monoclinic YbTaO4 (ytterbium orthotantalate) in P2/c was studied in DFT-r2SCAN, where its net moment equals 0.17 μB per atom. Experimentally, it has a saturation moment per atom of 0.249 μB (M' monoclinic, powder, isothermal magnetization up to 14 T).
Within r²SCAN+U, monoclinic La5W2O12 in C2/m is found to have a net moment of 0.05 μB per atom.
Within DFT-r2SCAN, Sr5V3O13 in P63/m is found to have a net moment of 0.00 μB per atom.
Within r²SCAN+U, SrFe3(P2O7)2 in P21/c is found to have a net moment of 0.00 μB per atom.
Ba2YCoO5 in P21/c was studied in r²SCAN+U, where its net moment equals 0.00 μB per atom.
Within r²SCAN+U, tetragonal Sr6FeTi3O14 in P4mm is found to have a net moment of 0.17 μB per atom.
triclinic V9Se8 in P1 was studied in DFT-r2SCAN, where its net moment equals 0.00 μB per atom.
PdIr2F9 in P321 was studied in DFT-r2SCAN, where its net moment equals 0.25 μB per atom.
triclinic MgV5O12 in P1 was studied in r²SCAN+U, where its net moment equals 0.17 μB per atom.
tetragonal PtCrTaO6 in P42nm was studied in r²SCAN+U, where its net moment equals 0.00 μB per atom.
orthorhombic SrFe2OS2 in Pmmn was studied in DFT-r2SCAN, where its net moment equals 0.00 μB per atom.
cubic V3Sn in Pm-3n was studied in DFT-r2SCAN, where its net moment equals 0.00 μB per atom.
Ba2La2Cu2Ti2O11 in P4/mmm was studied in DFT-r2SCAN, where its net moment equals 0.00 μB per atom.
fresnoite-type Rb2V3O8 was studied in r²SCAN+U, where its net moment equals 0.08 μB per atom.
monoclinic CaCr2F10 in C2 was studied in r²SCAN+U, where its net moment equals 0.00 μB per atom.
Within r²SCAN+U, O3-type potassium chromite is found to have a net moment of 0.00 μB per atom.